AgCu₃ (P6₃/mmc) was studied in r²SCAN, where its volume equals 13.0 Å³ per atom.
Pd₃W (P4/mmm) was studied in TPSS, where its density of states within about 0.2 eV of the Fermi level equals 0.777 states/eV per atom and its mean Fermi velocity equals 4.693 10⁵ m/s.
Within GGA-PBEsol, Al₂SnO₄ (Cmcm) is found to have a lowest optical phonon at the zone centre (negative if imaginary) of -235.5 cm⁻¹, a mean electronic relative permittivity of 5.861 and a long-wavelength refractive index (mean over directions) of 2.421.
Within RS-DDH, C₂₄H₁₆F₄I₂N₂ (P1̄) (+2.4% [010] uniaxial strain, lateral dimensions fixed) is found to have a calculated band gap of 5.40 eV.
Within r2SCAN+D3(BJ), C₁₂H₁₆NiO₂S₈ (P1̄) (remark: doubtful: it includes the strain energy of another functional's geometry) is found to have a formation energy of -0.15 eV per atom.
Within PBEsol+DMFT, NiFeZr₄Sb₂ (Pm) is found to have a largest lasting moment of a d shell in the paramagnet of 0.335 μB, a largest instantaneous moment of a d shell of 1.806 μB and a mass enhancement of the quasiparticles of 1.151.
TiHf₂S₅Se (P3m1) (in the Hf₂SnS₅Se lattice) was studied in MN15-L, where its onset of strong absorption (10 per μm) equals 2.054 eV, its reflectance at 589 nm equals 32.80 %, its refractive index at 589 nm equals 3.596, its extinction coefficient at 589 nm equals 0.528, its refractive index at 193 nm equals 2.151 and its extinction coefficient at 193 nm equals 1.510.
BC₂V₆ (R3̄) ((0001)-plane biaxial strain: +1%, cell clamped out of plane) was studied in r²SCAN, where its mean distance to the nearest neighbour equals 2.043 Å, its shortest distance from B to its first shell of neighbours equals 2.083 Å and its longest distance from B to its first shell of neighbours equals 2.083 Å.
SrAl2O4 (P21/m) was studied in EV93, where its calculated smallest direct gap equals 5.440 eV. In the lab, SrAl2O4 (P21) shows a band gap of 6.5 eV.
Within MACE-MPA-0 (machine-learned potential), ordered Cs₀.₅Na₀.₅BiTi₂O₆ (Amm2) ((001)-plane biaxial strain: -1.5%, cell clamped out of plane) is found to have an energy relative to the unstrained cell of 4.245 meV/atom and a mean in-plane stress, positive in tension of -3.189 GPa.
W₂MoC (Cmcm) was studied in r²SCAN, where its density of states within about 0.2 eV of the Fermi level equals 0.513 states/eV per atom.
AuSrAs (P6̄m2) ((0001) plane strained biaxially by -2.4%) was studied in DFT-LDA, where its calculated band gap equals 0.00 eV.